DFT results

* Mn$_3$As$_2$ in C2/m, (010) surface plane, film 3.5 angstroms in thickness: DFT (r2SCAN) (remark: doubtful: it includes the strain energy of another functional's geometry) specific surface energy 0.81 J/m²
* ScNi$_2$Si$_2$ in I4/mmm, (100) surface plane, film 5.7 angstroms in thickness: DFT (PBE) mean density of states in a window of roughly ±0.2 eV centred on E$_F$ 0.735 states/eV per atom
* o-HfO$_2$ in Pca2$_1$, (100) surface plane, film 7.9 angstroms in thickness: DFT (PBE) (remark: doubtful: the cells may differ in a second way, such as a distortion that only some of them made, so their differences needn't come from the stated change) specific surface energy 1.24 J/m²
* ZrPtS$_4$ in Imma: PET-MAD-S 1.6 (machine-learned potential) G$_H$ 25.22 GPa, Young's modulus (Voigt–Reuss–Hill average) 63.38 GPa, Γ-point frequency of the computational cell's topmost phonon branch 336.5 1/cm
* GaAlAsSb in R3m, (11$\bar{2}$0) surface plane, film 6.2 angstroms in thickness: DFT (PBE) workfunction 4.91 eV
* D022 TaGa$_3$, (100) surface plane, film 9.5 angstroms in thickness: DFT (PBEsol) mean density of states in a window of roughly ±0.2 eV centred on E$_F$ 0.430 states/eV per atom
* Bi$_3$SbSeSTe$_4$, sheet: DFT (PBEsol) (remark: doubtful) E$_{vac}$ − E$_{CBM}$ 4.45 eV
* Mg$_6$S$_3$SeTe$_2$ in Pmm2: hybrid DFT (HSE06) calculated widest band gap in the vicinity of the Fermi level 2.788 eV, calculated HOMO-LUMO energy gap ΔE$_{HL}$ 2.788 eV
* NiSi$_2$ in Fm$\bar{3}$m, (111) surface plane, film 12.4 angstroms in thickness: DFT (PBE) workfunction 4.56 eV; vs expt.: NiSi2 (Fm-3m): work function 5.03 eV
* Rh$_3$Si$_2$, (0001) film, approx. thickness 10 Å, Co instead of the outermost Rh: DFT (PBEsol) magnetization M 0.13 μ_B/atom
* Ti2HgSn in Pmmm: PET-OMat-S (machine-learned potential) E$_{form}$ -0.15 eV per atom
* TaVP$_2$ in Imm2, (100) surface plane, film 4.9 angstroms in thickness: PET-OMat-S (machine-learned potential) specific surface energy 2.53 J/m²
* Sb$_2$Se$_3$ in Pnma, sheet, 1 ML: PBE+D3(BJ) (remark: doubtful) hole effective mass m$_h$* harmonically averaged over directions 0.542 m0
* Fe$_2$O$_3$ in R$\bar{3}$c, Ni at the Fe position ($\mathrm{Ni_{Fe}}$), 25% Ni doping: DFT-LDA (remark: doubtful) mean density of states in a window of roughly ±0.4 eV centred on E$_F$ 0.773 states/eV per atom, spin polarization near E$_F$ -55.65 %, net μ$_{spin}$ per cell 2 Bohr magnetons, largest atomic spin magnetic moment 0.914 Bohr magnetons
* SnGeSi in Pmm2, In at the Sn position ($\mathrm{In_{Sn}}$) (site 3 of 4), 25% In doping: PBE+SOC mean density of states in a window of roughly ±0.4 eV centred on E$_F$ 0.132 states/eV per atom
* In5As4Sb in R3m, (11-20) surface, 6.6 Å film: DFT-LDA calculated electronic band gap 0.32 eV
* Hf$_2$ZrSe$_6$ in P$\bar{3}$1m: PBE+D3(BJ) volume 24.3 Å³ per atom
* Y$_2$Sc$_2$InGaN$_6$ in C2: DFT (PBEsol) electron effective mass 0.40 m0
* PbSnSTe in R3m, As at the Te position ($\mathrm{As_{Te}}$), 1-in-7 replacement: DFT (PBE) calculated HOMO-LUMO energy gap ΔE$_{HL}$ 0.000 eV, calculated widest band gap in the vicinity of the Fermi level 0.221 eV
* Sb$_2$S$_3$ in C2/m: PET-OMAD-S+D3(BJ) (machine-learned potential) volume 21.8 Å³ per atom; vs expt.: Sb2S3 (Pnma): volume 24.37 Å³/atom (diffraction)
* ZrO$_2$ in Pca2$_1$, (100) surface plane, film 5.3 angstroms in thickness: r2SCAN+rVV10 (remark: doubtful: the cells may differ in a second way, such as a distortion that only some of them made, so their differences needn't come from the stated change) E$_{vac}$ − E$_{CBM}$ 3.46 eV; vs expt.: ZrO2 (phase not stated): electron affinity 2.5 eV
* LiPd, (11-20) film, approx. thickness 10 Å, Ag instead of the outermost Li: DFT (PBE) (remark: doubtful) mean density of states in a window of roughly ±0.2 eV centred on E$_F$ 0.399 states/eV per atom
* SrSi$_2$ in P$\bar{3}$m1, (11$\bar{2}$0) surface plane, film 5.9 angstroms in thickness: vdW-DF-cx (remark: doubtful) mean density of states in a window of roughly ±0.2 eV centred on E$_F$ 0.510 states/eV per atom
* ordered In$_{0.8}$Al$_{0.2}$As in Cm, (010) surface plane, film 8.6 angstroms in thickness: DFT (PBE) average distance from each atom to its closest neighbor 2.583 angstrom, film thickness (nucleus to nucleus) 7.123 angstrom, minimum interatomic distance 2.459 angstrom